HSEsol gives BaCaRu2O6 in Imm2, No. 44 a calculated Eg of 0.0 eV. When unstrained GaN (hexagonal, P63mc) is measured, the band gap is 3.4 eV. DFT (r2SCAN) predicts that gallium nitride in Fm-3m, No. 225 (lattice parameters set to AlN values) has a calculated Eg of 2.1 eV. DFT-PBE predicts that Ti3Ta2NbC6 in P3m1, No. 156 has a calculated Eg of 0.0 eV. In experiments on MnB (Pnma), the band gap is 0 eV (a metal, no gap). LDA (VWN) predicts that β-manganese monoboride has a calculated Eg of 0.0 eV. DFT-PBEsol gives GeZrTi2O8 in P-4m2, No. 115 (lattice parameters set to HfZrTi2O8 values) a calculated Eg of 1.4 eV. PBE0 gives ZnCd2Hg3S3Te3 in Cm, No. 8 (biaxial ε∥ = +1%, (001) plane) a calculated Eg of 0.8 eV. GW (G0W0@PBE) gives InGa2AlO6 in R3, No. 146 a calculated Eg of 4.0 eV. hybrid DFT (HSE06) gives tantalum arsenide in Fm-3m, No. 225 a calculated Eg of 0.0 eV. In experiments on MgCd3 (DO_19, P63/mmc), the band gap is 0 eV (a metal, no gap). SCAN gives MgCd3 in P-6m2, No. 187 a calculated Eg of 0.0 eV. DFT (r2SCAN) predicts that RuNiGeSi in Pm, No. 6 has a calculated Eg of 0.0 eV. When GaAlO3 (alloy, R-3c) is measured, the band gap is 6.45 eV (film, XPS energy-loss onset). PBE0@PBE predicts that GaAlO3 in Cm (at 5 GPa) has a calculated Eg of 5.6 eV. DFT-PBE gives Co2Ni3Al5 in Cmmm a calculated Eg of 0.0 eV. Measurements on unstrained BaTiO3 (Pm-3m) find a band gap of 3.41 eV (thermal gap from high-temperature equilibrium conductivity (above 600 C), conductivity minimum vs PO2). hybrid DFT (HSE06) predicts that cubic BaTiO3 in Pm-3m (+2.4% biaxial strain in the (001) plane, other dimensions held) has a calculated Eg of 2.8 eV. AM05 gives ZnPbSSe in R3m, No. 160 a calculated Eg of 0.0 eV. HSEsol predicts that a two-dimensional crystal of TaNbTe4 has a calculated Eg of 0.0 eV. DFT (LDA) gives TiMo3 in Cmmm a calculated Eg of 0.0 eV.